Within PBE, a diamond-cubic germanium(110) slab (6.1 Å film, hydrogen-capped) is found to have a calculated band gap of 1.1 eV. a Cs₂NF(100) slab (Imm2, #44) (7.4 Å film) was studied in PBEsol, where its mean distance to the nearest neighbour equals 2.549 Å, its distance between the film's outermost nuclei equals 5.281 Å and its shortest distance between two atoms equals 2.301 Å. a NbWMo(010) slab (Fmm2, #42) (4.5 Å film) was studied in PBE, where its density of states within about 0.2 eV of the Fermi level equals 1.034 states/eV per atom. A neutral H interstitial in AlVC2 (P63mc) (32-atom cell, from the pure elements) was studied in MACE-MPA-0 (machine-learned potential), where its formation energy equals 0.2 eV. Within PBEsol, Mg₃Zn₂CdTe₆ (P31m, #157) is found to have a mean electron effective mass of 0.11 m_e. A Si-for-Tl substitution (Si_Tl) in Li₄La₂TlIn (R3̄m, #166) (1 in 4) was studied in PBEsol, where its substitution energy equals -0.1 eV. ordered Sn₀.₂₅Ge₀.₇₅Se (Pm3̄m, #221) was studied in LDA (remark: doubtful: the cell and its end members may not have kept one structure), where its energy of mixing from SnSe and GeSe in the Fm-3m structure equals 26.89 meV/atom. Within PBEsol+U, the (010) surface of NaCoF4 (Cmmm) (14.2 Å film) is found to have a net magnetic moment of 0.7 μB/atom. The (010) surface of LiAsSe2 (Cc) (5.4 Å film) was studied in PBEsol, where its surface energy equals 0.2 J/m2. Within PBEsol, a neutral Si monovacancy (V_Si) (next to 5 Si and 5 W) in ordered WGe₀.₅Si₁.₅ (Amm2, #38) (36-atom cell, from the pure elements) (remark: doubtful: it includes the strain energy of another functional's geometry) is found to have a formation energy of 2.8 eV. Within PBEsol, a neutral S monovacancy (V_S) (next to 3 W) in ordered W₀.₅Mo₀.₅S₂ (P6̄m2, #187) (24-atom cell, from the pure elements) (remark: doubtful: it includes the strain energy of another functional's geometry) is found to have a formation energy of 3.3 eV. lithium (Li) (Fm3̄m, #225) was studied in LDA, where its Poisson's ratio (Hill average) equals 0.323. In the lab, Li (bcc, Im-3m) shows a Poisson's ratio of 0.359. Within PBEsol, a neutral Mg monovacancy (V_Mg) in cubic magnesium germanide (24-atom cell) (remark: doubtful) is found to have a net spin moment of the cell of 0.149 μB and a largest spin moment on one atom of 0.011 μB. a corundum-type indium sulfide(0001) slab (11.9 Å film) was studied in PBEsol+D3(BJ), where its ionization energy equals 6.7 eV. Within LDA, a (100) film of ZrO2 (about 8 Å thick, with S for the outermost O) is found to have a calculated band gap of 1.3 eV. Within PBE+D3, ordered AlP₀.₅As₀.₅ (R3m, #160) (remark: doubtful: it includes the strain energy of another functional's geometry) is found to have a formation energy of -0.5 eV/atom. Within PBE, an AlCu(112̄0) slab (R3̄m, #166) (8.3 Å film) is found to have a work function of 4.5 eV. Within r2SCAN+D3(BJ), Ga₃Te₂Se (Cm, #8) is found to have a calculated band gap of 1.1 eV. Experiment gives Ga3Te2Se (alloy, C2/m) a band gap of 1.78 eV (nanostructure, room-temperature photoluminescence). Zr₅C₂N₃ (R3̄m, #166) was studied in BLYP, where its density of states within about 0.4 eV of the Fermi level equals 0.263 states/eV per atom. a cuprite cuprous oxide(111) slab (4.8 Å film) was studied in rigid-ion Morse (force field), where its surface energy equals 0.7 J/m2. Al substituting for Si in MoGeSi (I4mm) (1 in 9) was studied in r2SCAN (remark: doubtful), where its density of states within about 0.4 eV of the Fermi level equals 0.177 states/eV per atom. Within PBE, an As-for-Si substitution (As_Si) (site 1 of 3) in ordered Sn₀.₁Ge₀.₆Si₀.₃ (Cm, #8) (1 in 9) is found to have a calculated gap between filled and empty levels of 0.000 eV. a rock-salt zirconium carbide(001) slab (9.3 Å film) was studied in PBEsol, where its work function equals 4.0 eV. Experiment gives ZrC (Fm-3m) a work function of 3.8 eV. Within PBEsol, a neutral C interstitial in rock-salt InN (Fm-3m) (32-atom cell, In-rich) is found to have a formation energy of 4.0 eV. Within MACE-MPA-0+D3(BJ) (machine-learned potential), ordered Hf₀.₅Zr₀.₅GeO₄ (I4̄, #82) is found to have a shear modulus (Hill average) of 94.47 GPa, a Young's modulus (Hill average) of 247.9 GPa, an elastic constant C11 of 400.2 GPa, an elastic constant C12 of 152.7 GPa, an elastic constant C13 of 141.4 GPa and an elastic constant C33 of 318.6 GPa. A neutral Se vacancy in PbZnSeTe (R3m) (28-atom cell) was studied in PBE+D3(BJ), where its mean outward shift of the defect site's first shell of neighbours equals -0.542 Å and its largest shift of a host atom equals 1.504 Å. Within optB88-vdW, neutral As on the Nb site (As_Nb) in NbAsP (C2/m, #12) (36-atom cell) is found to have a density of states within about 0.4 eV of the Fermi level of 0.251 states/eV per atom. 2H-molybdenum ditelluride (P6₃/mmc, #194) was studied in rev-vdW-DF2, where its lattice constant a equals 3.534 Å and its lattice constant c equals 14.04 Å. Experimentally, MoTe2 (P63/mmc) has a = 3.522 Å (2H (α)). Within LDA, a sheet of CrTaTe₄ (Pmn2₁, #31) (1 layer) is found to have a work function of 5.0 eV. cadmium chromium sulfide (CdCr₂S₄) (I4₁/amd, #141) was studied in r2SCAN, where its largest spin moment on one atom equals 3.073 μB. Measurements on CdCr2S4 (normal cubic spinel, Fd-3m) find an ordered moment of 3 μB (single crystal, for Cr, 2 K, SQUID magnetometry). Within LDA, a (001) film of potassium chloride (KCl) (about 12 Å thick) is found to have an ionization energy of 6.5 eV. a Na₂PtH₆(110) slab (Fm3̄m, #225) (5.1 Å film) was studied in TPSS (remark: doubtful: it includes the strain energy of another functional's geometry), where its surface energy equals 0.2 J/m2.